Calculated properties

[PET-OMAD-S (machine-learned potential)] CdMg₂AsCl₃ in P4/mmm: V/N = 21.9 Å³/atom
[DFT (PBE)] moissanite-6H (silicon carbide), (0001)-plane biaxial strain: +1.6%: electron band mass = 0.46 m₀; vs expt.: unstrained SiC (6H, P63mc): electron mass = 0.61 m_e
[r2SCAN meta-GGA] Al₂GaSb₂As in Imm2: longest Ga bond length in the first coordination shell = 2.651 Å
[DFT (PBE)] NbCuO₃ in R-3: calculated minimum direct band gap = 1.243 eV; vs expt.: NbCuO3 (C2/m): smallest direct gap = 2.09 eV (powder, diffuse reflectance)